SevenNet-l3i5 (machine-learned potential) run on Ba2SrH3O3Br3 (R3, No. 146), -1% [11-20] uniaxial strain finished: V/N = 22.1 Å³ per atom
LDA run on YVO4 (I4_1/amd, No. 141) finished: V/N = 12.6 Å³ per atom [measured: volume = 13.28 Å³/atom (diffraction)]
PET-OMat-S+D3(BJ) (machine-learned potential) run on HfZrTiS6 (P3m1) finished: V/N = 20.6 Å³ per atom
PET-OMat-S (machine-learned potential) run on C16 Zr2Ni (I4/mcm, No. 140), +2.25% [110] uniaxial strain, lateral dimensions fixed finished: total energy per atom referenced to zero strain = 3.791 meV/atom, uniaxial stress (tension positive) = 2.913 GPa
PBEsol run on Zr6PtBi2 (P-62m, No. 189) finished: bulk modulus = 119 GPa
r2SCAN run on Zr3MnO (Pm-3m, No. 221), -3% [110] uniaxial strain finished: V/N = 17.4 Å³ per atom
r2SCAN run on rocksalt CsF (Fm-3m, No. 225), ε_biax = +2.25% in the (001) plane finished: electron effective mass = 0.43 m₀
r2SCAN run on TaGaP (P4/nmm, No. 129) finished: crystal density = 9.839 g cm⁻³, average nearest-neighbor distance ⟨dNN⟩ = 2.551 angstrom, length of lattice vector a = 3.464 angstrom, unit cell dimension c = 7.923 angstrom, mean bond length between the Ga site and its 8 nearest neighbours = 2.627 angstrom
LDA run on RbNa2Sc3Se6 (Cm, No. 8) finished: E_f = -1.58 eV/atom
MACE-MPA-0 (machine-learned potential) run on Co2Al3 (P-3m1) (remark: without LO-TO splitting) finished: maximum zone-center phonon frequency (no LO-TO splitting) = 346 cm-1
r2SCAN+D3(BJ) run on AlN (R3m, No. 160) finished: V/N = 10.3 Å³ per atom [measured: AlN (P63mc): volume = 10.43 Å³/atom (diffraction)]
HSE06 run on NaRh3B (P6/mmm, No. 191) finished: E_f = -0.14 eV/atom
SCAN+rVV10 run on AlMo7 (P4/mmm, No. 123) finished: electronic density of states near the Fermi level (within about 0.2 eV) = 0.723 states/eV per atom
PBEsol run on V3W5 (Im-3m, No. 229) finished: electronic density of states near the Fermi level (within about 0.2 eV) = 0.533 states/eV per atom, Hill-averaged shear modulus GH = 108.2 GPa, Young's modulus (Voigt–Reuss–Hill average) = 287.7 GPa, C11 = 455.5 GPa, C12 = 193.2 GPa, C44 = 95.19 GPa
HSE06 run on ZnS (P3m1, No. 156), -1.5% biaxial strain in (10-10), no Poisson relaxation finished: calculated lowest direct band-gap energy E_dir = 3.450 eV, total energy per atom referenced to zero strain = 5.084 meV/atom, average in-plane normal stress (+ tensile, − compressive) = -2.802 GPa [measured: unstrained ZnS (sphalerite, F-43m): band gap = 3.6 eV]
optB88-vdW run on Li2Ca2SbBi (P-6m2) finished: E_f = -0.95 eV/atom